First-principles data

## monoclinic Mg2 N1 Sb3 Sn2 (C2)
r2SCAN results
bulk modulus B0: 50 GPa

## tetragonal Al5 Nb1 Ti2 (I4/mmm)
r2SCAN results
bulk modulus B0: 127 GPa

## NbO (Pm-3m)
r2SCAN results
bulk modulus B0: 260 GPa

## tetragonal B1 Ti2 (I4/mcm)
r2SCAN results
bulk modulus B0: 166 GPa

## tetragonal Ge1 S4 Zn2 (I-4)
r2SCAN results
bulk modulus B0: 51 GPa

## alpha-titanium aluminum carbide 312
r2SCAN+rVV10 results
bulk modulus B0: 171 GPa
experiment: bulk modulus = 165 GPa (295 K)

## NiAs-type titanium monoantimonide
r2SCAN results
bulk modulus B0: 94 GPa

## cubic C4 Nb1 Zr3 (Pm-3m)
r2SCAN results
bulk modulus B0: 250 GPa